DFT results

crystal, symmetry, case, lab value, functional, remark, result
rhombohedral Hf6ZrC7, #166, -, -, GGA-PBE, -, lattice constant a 3.293 Å; c 56.45 Å
VW, Cmmm, "(010) surface, 11.0 Å film", -, LDA, doubtful: it includes the strain energy of another functional's geometry, surface energy σ 3.3 J m-2
rhombohedral thallium bismuth telluride (TlBiTe2), #166, "(11-20) slab, thickness t = 6.7 Å", -, GGA-PBEsol, -, computed electronic band gap 0.0 eV
wurtzite AlN, P63mc, "Fe substituting for Al, under -0.5% of biaxial strain in the (0001) plane, 1 in 18", -, GGA-PBEsol, -, lattice constant a 3.098 Å; c 5.015 Å; average distance from the dopant site to its 4 nearest neighbors 1.946 Å; ΔV/V (per-atom volumes) 0.334 %
ZrO2, Pca21, -, ZrO2 (phase not stated): band gap 5.8 eV (indirect), LDA, -, computed electronic band gap 3.8 eV
SiTe2, -, "neutral Si vacancy in a sheet, 36-atom cell", -, vdW-DF-C09, -, workfunction 5.0 eV
trigonal CaCd2As2(11-20), #164, thickness t = 6.7 Å, -, PBE+D3, doubtful: it includes the strain energy of another functional's geometry, surface energy σ 0.9 J m-2
orthorhombic Ru5Pt(010), #59, thickness t = 6.4 Å, -, GGA-PBEsol, -, surface energy σ 3.3 J m-2
orthorhombic TiSnO4(010), #65, thickness t = 10.1 Å, -, rigid-ion Morse (force field), -, surface energy σ 1.9 J m-2
tetragonal Nb2VCN2, #139, -, -, GGA-PBE, -, enthalpy of formation -0.8 eV per atom
Sn2CGe, R3m, -, -, PET-OMat-S (machine-learned potential), -, mean atomic volume 23 Å3/atom
rhombohedral lithium niobate(11-20), #161, thickness t = 10.1 Å, -, LDA, -, avg. NN distance rNN 1.868 Å; film thickness measured between the outermost atomic centers 9.458 Å; minimum distance between any two atoms 1.761 Å
hcp lead(0001), #194, thickness t = 8.8 Å, "Pb (Fm-3m): mean surface energy 0.62 J/m² (high temperature, printed temperature unit doubtful)", MEAM (force field), -, surface energy σ 0.4 J m-2
ε-FeSi, P213, -, "band gap 0.07 eV (cubic B20, single crystal, infrared reflectivity)", HSE, "doubtful: the step to a band edge, which was taken from another method's bands, may not hold here", computed electronic band gap 1.4 eV
monoclinic ZrPtS2Se2, #6, -, -, r2SCAN+D3(BJ), -, mean atomic volume 22 Å3/atom
orthorhombic strontium iodide (SrI2), #62, "(100) slab, thickness t = 6.3 Å", -, GGA-PBE, -, surface energy σ 0.1 J m-2
trigonal GeSSe, #156, "nanosheet, 2L", -, PBE+D3(BJ), doubtful, workfunction 5.5 eV
hexagonal WSeTe, #186, -, -, r2SCAN+D3(BJ), -, lattice constant a 3.414 Å; c 13.57 Å
trigonal Ta2ZnS4, #164, "nanosheet, 1 layer thick", -, r²SCAN, -, conduction band minimum below the vacuum level 5.2 eV
hexagonal-diamond germanium, -, "neutral lattice vacancy, periodic cell with 48 atoms", -, r²SCAN, -, computed HOMO-LUMO gap 0.000 eV
orthorhombic calcium hydride(010), -, thickness t = 3.5 Å, -, GGA-PBE, -, E_vac − E_VBM 5.1 eV
Sn2AsBr, Pmn21, "sheet, 1 layer", -, LDA, -, computed lowest direct bandgap 0.857 eV
rhombohedral ScNbC2, #166, -, -, GGA-PBEsol, doubtful: it includes the strain energy of another functional's geometry, enthalpy of formation -0.7 eV per atom
tetragonal niobium dioxide (NbO2), #88, "neutral interstitial O, 24-atom simulation cell, Nb-rich chemical potentials", -, SevenNet-0 (machine-learned potential), -, E_f 2.1 eV